DFT results

crystal & symmetry & system & experiment & functional & remark & atomic volume [Å3/atom] \\
\hline
strontium yttrium niobate & #12 & - & Sr2YNbO6 (P21/c): volume 14.05 Å³/atom (293 K, diffraction) & MACE-MPA-0+D3(BJ) (machine-learned potential) & - & 14 \\
trigonal BaSi2 & P-3m1 & -0.75% biaxial strain in the (11-20) plane & unstrained BaSi2 (P-3m1): volume 25.20 Å³/atom (diffraction) & DFT-PBEsol & - & 24 \\
delafossite silver aluminum oxide & #166 & - & AgAlO2 (P63/mmc): volume 11.09 Å³/atom (diffraction) & DFT-PBEsol & - & 11 \\
VWMoRu & #216 & - & - & DFT-PBEsol & - & 14 \\
Ti$_4$RhCu$_3$ & #99 & - & - & DFT-r2SCAN & - & 14 \\
KSc$_2$NbO$_6$ & #12 & - & - & DFT-PBEsol & - & 12 \\
SnPtS$_2$Se$_2$ & #164 & - & - & rVV10 & doubtful: it relaxed to a cell whose proportions differ from the given one's by over 8% & 23 \\
Ta$_2$Mn & #140 & - & - & DFT-PBEsol & - & 16 \\
niobium dioxide fluoride & #74 & - & - & DFT-HSE06 & - & 15 \\
Ta$_4$W$_3$ & #191 & - & - & DFT-r2SCAN & - & 18 \\
Sc$_2$MnNiAu$_8$ & #139 & - & - & DFT-PBEsol & - & 17 \\
manganese aluminium boride MAB phase & #65 & +2% uniaxial strain along [100] & unstrained Mn2AlB2 (Cmmm): volume 9.35 Å³/atom (diffraction) & DFT-r2SCAN & - & 9 \\
TiCu$_4$ZnAl$_2$ & #123 & - & - & DFT-r2SCAN & - & 13 \\
Ni$_5$AuAg$_2$ & #42 & - & - & DFT-PBEsol & - & 13 \\
WVSiGe$_3$ & #8 & - & - & DFT-PBEsol & - & 14 \\
silver gallium ditelluride & #5 & - & AgGaTe2 (I-42d): volume 29.51 Å³/atom (diffraction) & r2SCAN+D3(BJ)-ATM & - & 30 \\
CaAl$_3$ & #225 & - & - & DFT-PBEsol & - & 20 \\
ordered MoS$_{1.25}$Se$_{0.75}$ & #8 & - & - & r2SCAN+D3(BJ) & - & 19 \\
cobalt monoboride & #63 & - & CoB (Pnma): volume 7.86 Å³/atom (diffraction) & DFT-HSE06 & - & 8 \\
beta-magnesium silver antimonide & #129 & +2.25% biaxial strain in the (100) plane & unstrained MgAgSb (I-4c2): volume 22.27 Å³/atom (diffraction) & DFT-r2SCAN & - & 23 \\
ordered Mg$_{0.8}$Zn$_{0.2}$O & #166 & +1.6% biaxial strain in the (0001) plane & - & rigid-ion Morse (force field) & - & 10 \\
B4 Ti1 Y1 & Pmma, No. 51 & 2/2 superlattice & - & PET-OMat-S (machine-learned potential) & - & 10 \\
Y6InBiO2 & Fm-3m & +0.5% uniaxial strain along [110] & - & DFT-HSE06 & - & 22 \\
Rb2TlSbO4 & Imm2 & - & - & MACE-MPA-0 (machine-learned potential) & - & 24 \\
ScCu$_4$Cd & #216 & -2.4% biaxial strain in the (110) plane & - & DFT-HSE06 & - & 14 \\
ordered Sc$_{0.75}$In$_{0.25}$N & #59 & - & - & DFT-r2SCAN & - & 12 \\
Y$_2$ScZn & #99 & - & - & DFT-r2SCAN & - & 26 \\
Ga$_4$NAs$_3$ & #8 & - & - & PET-OMAD-S (machine-learned potential) & - & 19 \\
wakefieldite (yttrium vanadate) & - & - & volume 13.28 Å³/atom (diffraction) & DFT-r2SCAN & - & 13 \\
SrLaYF$_8$ & #5 & - & - & DFT-r2SCAN & - & 14 \\
AlB2-type erbium disilicide & - & - & - & PBEsol+U & not the ground state; doubtful: the run may have ended in a false, metastable or unconverged electronic or spin state & 19 \\
CaPtCu$_2$ & #160 & - & - & DFT-r2SCAN & - & 19 \\